La2O3 (space group R-3), Sr substituting for La (site 2 of 3), 1 in 12 by WC → net spin moment of the cell 0.976 μB, largest spin moment on one atom 0.132 μB
intermetallic Co4FeNi3 (space group P-6m2, #187) by MEAM (force field) → bulk modulus 216 GPa
Ta2NbW5 (space group I4/mmm), (100) surface, 11.3 Å film by HSE12s → calculated band gap 0.00 eV
Hf2MnRh (space group P4/mmm) by WC → density of states within about 0.4 eV of the Fermi level 0.484 states/eV per atom
Au2AgTe4 (gold silver telluride) (space group C2/c, #15), neutral native gold interstitial (Au_i), 28-site supercell by PBEsol → density of states within about 0.4 eV of the Fermi level 0.397 states/eV per atom
Gd3CoAlS7 (gadolinium cobalt aluminum sulfide) (space group P6_3, #173) by HSE06 → calculated widest gap near the Fermi level 1.492 eV, calculated gap between filled and empty levels 0.152 eV, largest spin moment on one atom 7.025 μB
HfTiFeIr (space group F-43m), (110) surface, 8.8 Å film by MACE-MPA-0 (machine-learned potential) → surface energy 1.82 J/m2
MoSe3TaTe, gallium at the molybdenum position (Ga_Mo) (next to 3 Se and 3 Te) in a sheet, 1 of 6 replaced by HSE06 (remark: doubtful) → work function 5.20 eV
intermetallic ZrTiSn, thin (001)-oriented layer, ~8 Å thick, indexed on the ordered crystal's axes, outermost Sn replaced by Pb by HSE06 (remark: doubtful: this k-mesh is coarse for a metal) → work function 3.52 eV
CaCdO4SnZn (space group Pm, #6) by r²SCAN (remark: doubtful: the cell and its end members may not have kept one structure) → energy of mixing from CaSnZn2O4 and CaSnCd2O4 in the Pmm2 structure -35.87 meV/atom
Ta2TiSiC4 (space group P3m1), W substituting for Ta (site 1 of 2), 1 in 8 by MS1 (remark: doubtful: it includes the strain energy of another functional's geometry) → substitution energy 1.40 eV
ordered Cd0.4Zn0.6S0.2Se0.8 (space group R3m, #160), magnesium at the cadmium position (Mg_Cd) (next to 3 S and 1 Se), 1 of 8 replaced by r²SCAN → substitution energy -1.60 eV
Y5ZrSb6 (yttrium zirconium antimonide) (space group C2/m, #12), (010) slab, 6.4 Å thin film by PBEsol → work function 3.64 eV
ZrTaIr2 (space group P4/mmm) by PET-OMAD-S (machine-learned potential) → formation energy -0.66 eV/atom
(001)-oriented intermetallic MgV5Ru6 surface (space group Immm, #71), 12.6 Å thin film by PBEsol → surface energy 2.95 J/m2
RbAgI2 (rubidium silver iodide) (space group I-4m2, #119), chlorine at the iodine position (Cl_I), 1 of 18 replaced by SOGGA → calculated widest gap near the Fermi level 2.044 eV, calculated gap between filled and empty levels 2.044 eV
TiPd2In (space group P63/mmc), (10-10) surface, 11.4 Å film by HSE06 → work function 4.28 eV
(10-10)-oriented intermetallic Mg2HfPt3 surface (space group P-3m1, #164), 3.9 Å thin film by mBEEF (remark: doubtful: it includes the strain energy of another functional's geometry) → surface energy 1.59 J/m2
Nb5MoC6 (niobium molybdenum carbide) (space group P-62m, #189) by HSE06 → volume 11.2 Å³/atom
Sr2Au3Al6 (space group P31m), La substituting for Sr, 1 in 6 by PBEsol → substitution energy -0.55 eV
intermetallic Cu3Sn (space group P6_3/mmc, #194), rhenium at the copper position (Re_Cu), 1 of 18 replaced by TM (remark: doubtful: it includes the strain energy of another functional's geometry) → substitution energy 1.82 eV
braggite PdPt3S4, neutral antisite palladium on the sulfur sublattice (Pd_S), 32-site supercell by r²SCAN → mean outward shift of the defect site's first shell of neighbours 0.114 Å, largest shift of a host atom 0.178 Å
silver zinc phosphate (space group I-4, #82) by HSE06 → volume 14.5 Å³/atom [experimental value: AgZnPO4 (P21/c): volume = 14.08 Å³/atom (296 K, diffraction)]
ordered Cd0.25Zn0.75O (space group P2_1, #4), arsenic at the oxygen position (As_O) (site 1 of 4), 1 of 16 replaced by DSH (remark: doubtful) → calculated widest gap near the Fermi level 1.433 eV [experimental value: Cd0.25Zn0.75O (alloy, P63mc): band gap = 2.46 eV (film, near-band-edge luminescence)]